[PBE0@PBE] Na2HgI4 in I-4, on the lattice of Ag2HgI4: calculated minimum vertical band gap = 3.868 eV
[DFT-HSE06] tin(IV) selenide in I-42d: calculated minimum vertical band gap = 2.200 eV; vs experiment: SnSe2 (CdI2 type, P-3m1): smallest direct gap 1.62 eV (single crystal, 300 K, forbidden direct transitions, optical absorption edge)
[DFT (LDA)] cadmium(II) chloride in R-3m, +3% biaxial strain in the (0001) plane: calculated minimum vertical band gap = 3.180 eV; vs experiment: unstrained CdCl2 (R-3m): band gap 6.4 eV (single crystal, near-normal-incidence reflectance)
[PBE0] antimony(III) sulfide in P-3m1: calculated minimum vertical band gap = 1.354 eV; vs experiment: Sb2S3 (Pnma): smallest direct gap 1.72 eV (single crystal, direct, optical absorption)
[DFT-HSE06] Zr2P2ClBr, sheet, +1% biaxial strain in its plane (remark: doubtful: the step to a band edge, which was taken from another method's bands, may not hold here): calculated minimum vertical band gap = 1.552 eV
[HSE06@PBE] Al4PAs3 in P-43m, -1% uniaxial strain along [001]: calculated minimum vertical band gap = 1.926 eV
[DFT-PBE] anatase titania, on the lattice of IrO2: calculated minimum vertical band gap = 2.313 eV; vs experiment: unstrained TiO2 (anatase, I41/amd): smallest direct gap 3.5 eV
[HSE06@PBE] Na2HCl in R-3m, +1% biaxial strain in the (10-10) plane, other dimensions held: calculated minimum vertical band gap = 5.056 eV
[optB88-vdW] Ba2Sc4HfZrO12 in Pm, at 16 GPa: calculated minimum vertical band gap = 3.672 eV
[HSE06@PBE] W3MoSe8 in P-6m2, +3% uniaxial strain along [11-20]: calculated minimum vertical band gap = 1.772 eV
[HSEsol] MoSTe in R3m, +1.2% biaxial strain in the (0001) plane: calculated minimum vertical band gap = 1.846 eV
[mBJ] HfGeSi2O8 in I-4m2: calculated minimum vertical band gap = 3.086 eV
[WC] GaBP2 in P3m1, +2% biaxial strain in the (0001) plane, other dimensions held: calculated minimum vertical band gap = 0.821 eV
[DFT-PBE] galena (lead sulphide) in Fm-3m: calculated minimum vertical band gap = 0.475 eV; vs experiment: smallest direct gap 0.41 eV (rocksalt, 300 K, direct)
[DFT-HSE06] Hf2TiS6 in P-3m1, +1.6% biaxial strain in the (0001) plane: calculated minimum vertical band gap = 1.085 eV
[DFT-r2SCAN] MgZnO2 in P3m1: calculated minimum vertical band gap = 2.211 eV; vs experiment: MgZnO2 (alloy, P63mc): band gap 4.5 eV (film)